Computed values

Crystal  Space group  Case  observed  Method  Result
alpha-Sn  Fd-3m  -  Debye temperature = 210 K (gray); Sn (I41/amd): Poisson's ratio = 0.36, Vickers hardness = 0.069 GPa (microhardness), longitudinal speed of sound = 3.32 km/s (293 K, isotropic solid), transverse speed of sound = 1670 m/s, or 1.67 km/s (298 K, rolled)  PBEsol  isotropic Poisson ratio (VRH) 0.275; empirical Vickers hardness estimate 3.346 GPa; polycrystalline longitudinal sound velocity 3.558 km/s; S-wave velocity of the polycrystalline material 1.981 km/s; θD from the mean sound velocity 201.0 K
Cs2MoZnF6  Fm-3m  -  -  MACE-MPA-0 (machine-learned potential)  V/N 25 Å3/atom
MnMgOSe  Pm  under biaxial strain of +1% in the (010) plane  -  PBEsol  magnetization M 0.0 Bohr magnetons per atom
cubic calcium ruthenium trioxide  Pm3̄m  keeping the SrRuO₃ lattice  -  LDA  DOS within ~0.2 eV of EF 0.723 states/eV per atom; electron spin polarization in an energy window around EF 14.48 %; maximum site-projected spin moment 0.810 Bohr magnetons
RhPtTi2  P4/mmm  -  -  PBEsol  lowest Γ-point phonon frequency excluding acoustic modes (imaginary reported as negative) 112.8 cm⁻¹
Ni3In2PBr  R3m  -  -  PET-OMat-S (machine-learned potential)  formation enthalpy -0.2 eV per atom
PbZrPBr  -  2D sheet  -  r2SCAN  vacuum work function 4.3 eV
alpha-selenium(I) bromide  -  under 6 GPa pressure  -  rev-vdW-DF2  hole eff. mass (directional harmonic avg.) 0.507 m0
Si2CGe  Pm  -0.75% biaxial strain in the (001) plane  -  PBEsol  DOS within ~0.4 eV of EF 0.136 states/eV per atom; total energy per atom referenced to zero strain 1.745 meV/atom; mean in-plane stress σ∥ (positive = tensile) -2.113 GPa
SnGeSi₄  P3m1  -  -  PET-MAD-S 1.6 (machine-learned potential)  modulus of rigidity (Hill average) 42.01 GPa; Young's modulus E in the Hill approximation 105.8 GPa; elastic stiffness c11 132.9 GPa; elastic stiffness c12 45.42 GPa; elastic stiffness c13 37.63 GPa; elastic stiffness c33 153.6 GPa
MnFe3PdNi3  P4mm  +1% uniaxial strain along [110]  -  PBE  theoretical band gap Eg 0.0 eV
Al₄As₃Sb  Pmm2  -  -  PET-OMat-S (machine-learned potential)  B0 62 GPa